First-principles data

## LaNdCu2O2S2 (space group No. 99)
DFT-r2SCAN results
in-plane (ab) electron effective mass: 0.44 m_0
electron effective mass along [001]: 2.7 m_0

## Ba2Pd6GeTe (space group No. 12)
DFT-r2SCAN results
worst-axis ρ0λ: 40.5 ×10⁻¹⁶ Ω m²

## Rb2SrUTe4 (space group No. 10)
r²SCAN+rVV10 results
U local moment: 2.17 μB

## Hf6MnP2 (space group P-62m)
DFT-r2SCAN results
Bader volume averaged over Hf sites: 16.4 Å^3
Bader volume averaged over Mn sites: 19.7 Å^3
Bader volume averaged over P sites: 22.7 Å^3

## MnRh4Zn2Sn (space group No. 123)
DFT-r2SCAN results
Sn 5s PDOS per atom integrated over occupied states: 1.3
DOS-weighted average of E − EF over occupied Sn 5s states: -8.65 eV
Sn 5p PDOS per atom integrated over occupied states: 2.8
DOS-weighted average of E − EF over occupied Sn 5p states: -4.42 eV

## Sr2FeF6 (space group P21/c)
r²SCAN+U results
elastic modulus c44: 29.4 GPa
elastic modulus c55: 21.3 GPa
elastic modulus c66: 30.4 GPa
elastic modulus c15: -0.4 GPa
elastic modulus c25: -0.8 GPa
elastic modulus c35: 7.6 GPa

## MnNbVO6 (space group Pca21)
r²SCAN+U results
300 K effective density of valence-band states NV: 3.5e+20 per cm³
splitting between the top valence band and the next same-spin band: 0.00 eV
absolute energy difference between the majority- and minority-spin VBMs: 1.34 eV

## Sr5Sn3 (space group No. 140)
DFT-r2SCAN results
cell volume per atom: 38.1 Å³/atom
lab value: volume = 36.60 Å³/atom (diffraction)